[GFN1-xTB (tight binding)] rutile ruthenium dioxide, +3% equibiaxial strain in (001): average volume per atom = 10.9 Å^3/atom [expt.: unstrained RuO2 (P42/mnm): volume = 10.45 Å³/atom (diffraction)]